DFT results

monoclinic Li2In2SiS6 (space group Cc, No. 9) by RS-DDH => theoretical E_gap 3.79 eV; vs experiment: band gap 3.61 eV
BI3 (space group P63/m), at 8 GPa by rev-vdW-DF2 => theoretical E_gap 1.57 eV
Sr2MgGa2As4 (space group C2/m) by r²SCAN => theoretical E_gap 0.00 eV
rhombohedral W3Se4 (space group R-3, No. 148) by WC => theoretical E_gap 0.00 eV
orthorhombic V3SnC (space group Cmcm, No. 63) by GGA-PBEsol => theoretical E_gap 0.00 eV
monoclinic CuGaSTe (space group Cc, No. 9) by DSH => theoretical E_gap 1.99 eV
rhombohedral Ca2In3MnS8 (space group R-3m, No. 166) by HSE => theoretical E_gap 0.00 eV
monoclinic CrSeSO8 (space group Cm, No. 8) by rev-vdW-DF2 => theoretical E_gap 0.00 eV
orthorhombic Y3TaS7 (space group Cmcm, No. 63) by r2SCAN-L => theoretical E_gap 1.03 eV
LaIrSbO6 (space group P312) by optB88-vdW => theoretical E_gap 0.00 eV
orthorhombic Ga2B2N3As (space group Imm2, No. 44) by r2SCAN+rVV10 => theoretical E_gap 2.09 eV
triclinic C4H6N2O4 (space group P-1, No. 2), at 1 GPa by r2SCAN+D3(BJ) => theoretical E_gap 3.42 eV
tetragonal lanthanum niobate (space group I4_1/amd, No. 141), on the lattice of LuNbO4 by r²SCAN => theoretical E_gap 4.70 eV; vs experiment: LaNbO4 (C2/c): optical gap 4.35 eV (from a fit that allows for excitons, at an unstated temperature, by diffuse reflectance, on a powder)
tetragonal Cs2TlCl5 (space group I4mm, No. 107), +1.5% uniaxial strain along [110] by r2SCAN0 => theoretical E_gap 4.49 eV
CrVO4-type indium vanadate, at 15 GPa by DSH => theoretical E_gap 4.68 eV
orthorhombic Li2GaAlO4 (space group Pmn2_1, No. 31) by HSE => theoretical E_gap 5.69 eV
In3Al2P5 (space group R3m) by HSE => theoretical E_gap 2.10 eV; vs experiment: In3Al2P5 (alloy, P63mc): band gap 2.23 eV (nanostructure, 300 K, photoluminescence)
rhombohedral copper aluminum ditelluride (space group R3m, No. 160) by LAK => theoretical E_gap 0.00 eV; vs experiment: CuAlTe2 (I-42d): band gap 2.06 eV (approximate)
rhombohedral MoAu3 (space group R-3m, No. 166) by HSEsol => theoretical E_gap 0.00 eV
monoclinic Y4PSe2O (space group P2/m, No. 10) by TPSS => theoretical E_gap 0.00 eV
orthorhombic Cu2SnSb (space group Pmc2_1, No. 26), on the lattice of Au2SnSb by mBEEF => theoretical E_gap 0.00 eV
TiS2 (space group P63mc) by r2SCAN+rVV10 => theoretical E_gap 0.25 eV; vs experiment: TiS2 (C6 (CdI2 type), P-3m1): optical gap 0.7 eV (298 K, near-stoichiometric, slightly Ti-rich)
tetragonal NdSCl (space group P4/nmm, No. 129) by HSE => theoretical E_gap 1.82 eV
triclinic TlC4O2F2 (space group P-1, No. 2), +0.75% uniaxial strain along [010] by r²SCAN => theoretical E_gap 3.07 eV
monoclinic Zn5SeTe4 (space group Cm, No. 8) by HSE => theoretical E_gap 2.12 eV
rhombohedral zinc metasilicate (space group R3c, No. 161) by HSE => theoretical E_gap 5.79 eV
Pu2Ni (space group P-62m) by rVV10 (remark: not the ground state) => theoretical E_gap 0.00 eV
monoclinic Hf2Zr2Se7Te (space group Cm, No. 8), +2% uniaxial strain along [001] by HSE12s => theoretical E_gap 0.35 eV
monoclinic C2H5N3O3 (space group Cc, No. 9), at 2 GPa by HISS => theoretical E_gap 5.23 eV
monoclinic TiNi2Al5 (space group Cm, No. 8) by optB88-vdW => theoretical E_gap 0.00 eV
AgBC4PN3 (space group R3m) by PBE0-1/3 => theoretical E_gap 6.47 eV
VAu5As (space group P4/mmm) by HSE (remark: not the ground state) => theoretical E_gap 0.00 eV